Computed values

tetragonal MnCo2Ga3 in #123
functional: GGA-PBEsol
transverse acoustic velocity v_T in polycrystalline form: 2.975 km s⁻¹
Debye temperature from elastic wave velocities: 433.9 K

Ti12CO3N2 in Cmm2, at 7.5 GPa
functional: HSE03
calculated band-gap energy: 0.0 eV

monoclinic In6S7 in #11, +0.75% biaxial strain parallel to (001)
functional: r²SCAN
longest In–neighbour distance in the first coordination sphere: 3.112 Å
out-of-plane strain ε_⊥ for the (001) orientation: -0.796 %

hexagonal Zr6CrAs2 in #189, at a pressure of 10 GPa
functional: MS2
calculated band-gap energy: 0.0 eV

orthorhombic Pd5Sn in #59
functional: WC
D(E) averaged from about 0.4 eV below to about 0.4 eV above E_F: 0.784 states/eV per atom

rhombohedral Hf5C4O in #166
functional: r²SCAN+D3(BJ)-ATM
D(E) averaged from about 0.2 eV below to about 0.2 eV above E_F: 0.262 states/eV per atom

cubic HfZr3Co4Pt4In4 in #215, parallel spin configuration
functional: mBEEF
D(E) averaged from about 0.4 eV below to about 0.4 eV above E_F: 0.250 states/eV per atom
spin polarization near the Fermi level: 53.89 %
largest on-site spin moment: 1.776 Bohr magnetons

rhombohedral COS in #160
functional: DD-PBE0
calculated band-gap energy: 8.5 eV

MgLa2CoCu in P4/mmm
functional: mBEEF
mean atomic volume: 26 Å³/atom

monoclinic RbAuI4O12 in #5
functional: HSE06
unit cell dimension a: 13.76 Å
lattice parameter b: 5.732 Å
cell parameter along the c axis: 8.349 Å
density ρ: 5.210 g/cm^3
⟨d_NN⟩: 1.873 Å
conventional unit cell angle β: 108.1 deg
observed: a = 13.538, b = 5.474, c = 8.394 Å (single crystal, 293 K, single-crystal X-ray diffraction, on the paper's own axes)

BeAg2SnSe4 in I-4
functional: MACE-MPA-0 (machine-learned potential)
mean atomic volume: 25 Å³/atom

orthorhombic CoNiCu3 in #44
functional: r²SCAN
unit cell dimension a: 2.478 Å
lattice parameter b: 3.621 Å
cell parameter along the c axis: 12.49 Å
density ρ: 9.135 g/cm^3
⟨d_NN⟩: 2.458 Å
minimum first-shell distance around Cu: 2.466 Å